We ran MACE-MPA-0 (machine-learned potential) on trigonal BaZrPd$_{2}$Sb$_{2}$ in No. 164 and found that its cell volume per atom is 25 Å³ per atom. We ran GGA-PBEsol on tetragonal Pb$_{3}$Sc$_{2}$O$_{6}$ in No. 139 and found that its cell volume per atom is 15 Å³ per atom. When trigonal Sn$_{2}$NbSe$_{3}$Te$_{3}$ in No. 156 is calculated with r2SCAN+rVV10, the cell volume per atom is 28 Å³ per atom. We ran r²SCAN on rhombohedral AgCu$_{2}$Al$_{4}$ in No. 166 (at 6 GPa) and found that its cell volume per atom is 14 Å³ per atom. In experiments on Nb (Im-3m), the volume is 17.98 Å³/atom (diffraction). When cubic columbium (Nb) in No. 225 is calculated with CHGNet 0.3.0 (machine-learned potential), the cell volume per atom is 19 Å³ per atom. We ran PET-OMat-S+D3(BJ) (machine-learned potential) on C6HCl2N3O6 in C2 (at 1.5 GPa) and found that its cell volume per atom is 12 Å³ per atom. When cubic ordered Al$_{0.5}$Ga$_{0.5}$ in No. 221 is calculated with GGA-PBEsol, the cell volume per atom is 17 Å³ per atom. We ran PET-OMat-S (machine-learned potential) on In4GaAs3Sb2 in Imm2 (+1.5% biaxial strain in the (010) plane) and found that its cell volume per atom is 26 Å³ per atom. We ran GGA-PBEsol on orthorhombic TlAuS$_{2}$ in No. 63 (remark: doubtful: it relaxed to a cell whose proportions differ from the given one's by over 8%) and found that its cell volume per atom is 27 Å³ per atom. When orthorhombic Ti$_{3}$Rh in No. 63 is calculated with r2SCAN+SOC, the cell volume per atom is 16 Å³ per atom. We ran HSE on trigonal IrGe$_{4}$ in No. 152 (+2% uniaxial strain along [11-20]) and found that its cell volume per atom is 18 Å³ per atom. When Ti3Pt4 in I4/mmm is calculated with PET-OMat-S (machine-learned potential), the cell volume per atom is 16 Å³ per atom. When tetragonal Y$_{2}$SiMoO$_{8}$ in No. 82 is calculated with HSE, the cell volume per atom is 12 Å³ per atom. When ScRuZn5 in P4/mmm (-2.4% biaxial strain in the (001) plane) is calculated with MS-PBEl (remark: doubtful: the differences between the cells may be largely numerical noise or rounding), the cell volume per atom is 17 Å³ per atom. When orthorhombic CH$_{4}$N$_{2}$Se in No. 26 (at 3 GPa) is calculated with rVV10, the cell volume per atom is 10 Å³ per atom. We ran PET-MAD-S 1.6 (machine-learned potential) on hexagonal HfTiP in No. 189 and found that its cell volume per atom is 16 Å³ per atom. In experiments on Sr2RuO4 (I4/mmm) at ambient pressure, the volume is 13.63 Å³/atom (295 K, diffraction). We ran AM05 on layered perovskite Sr2RuO4 in I4/mmm (at 15 GPa) and found that its cell volume per atom is 12 Å³ per atom. Experiment gives Al2Cu (I4/mcm) a volume of 14.96 Å³/atom (diffraction). We ran r²SCAN on khatyrkite (Al$_{2}$Cu) and found that its cell volume per atom is 14 Å³ per atom. When NaSc2NbO6 in R3 is calculated with GGA-PBEsol, the cell volume per atom is 12 Å³ per atom. When Na2BrI in R-3m is calculated with PBEsol+D3, the cell volume per atom is 28 Å³ per atom. When trigonal Eu$_{2}$CN$_{2}$O$_{2}$ in No. 164 is calculated with GGA-PBEsol, the cell volume per atom is 15 Å³ per atom. When rhombohedral TaV$_{2}$MoO$_{6}$ in No. 146 (-0.8% biaxial strain in the (0001) plane) is calculated with r²SCAN (remark: doubtful), the cell volume per atom is 11 Å³ per atom. We ran GGA-PBEsol on monoclinic NiPd$_{7}$B$_{4}$ in No. 8 and found that its cell volume per atom is 12 Å³ per atom. We ran GGA-PBEsol on monoclinic SrNiCuAu in No. 6 (+1% biaxial strain in the (100) plane) and found that its cell volume per atom is 21 Å³ per atom. We ran GGA-PBEsol on cubic lutetium(III) fluoride (LuF$_{3}$) in No. 221 (+1.2% uniaxial strain along [001]) and found that its cell volume per atom is 20 Å³ per atom. When monoclinic Ti$_{3}$V$_{2}$N$_{4}$ in No. 12 (at 4 GPa) is calculated with TM, the cell volume per atom is 10 Å³ per atom. Experiment gives unstrained RbSmO2 (R-3m) a volume of 18.23 Å³/atom (diffraction). We ran MACE-MPA-0 (machine-learned potential) on RbSmO2 in R-3m (-0.75% uniaxial strain along [0001]) and found that its cell volume per atom is 19 Å³ per atom. When rhombohedral ordered Hf$_{0.75}$Ti$_{0.25}$Fe$_{2}$ in No. 160 (-0.75% biaxial strain in the (10-10) plane) is calculated with GGA-PBEsol (remark: doubtful), the cell volume per atom is 13 Å³ per atom. We ran PET-OMat-S (machine-learned potential) on hexagonal aluminium diboride (AlB$_{2}$) in No. 191 (+1% uniaxial strain along [1-100]) and found that its cell volume per atom is 9 Å³ per atom. When Hf2TiTe6 in C2/m is calculated with r2SCAN+D3(BJ), the cell volume per atom is 30 Å³ per atom. Experiment gives C6Al2Cl10N2S4 (P-1) at ambient pressure a volume of 22.63 Å³/atom (293 K, diffraction). When C6Al2Cl10N2S4 in P-1 (at 0.5 GPa) is calculated with rVV10, the cell volume per atom is 21 Å³ per atom. When ZnBi2 in P-3m1 is calculated with GGA-PBEsol, the cell volume per atom is 27 Å³ per atom.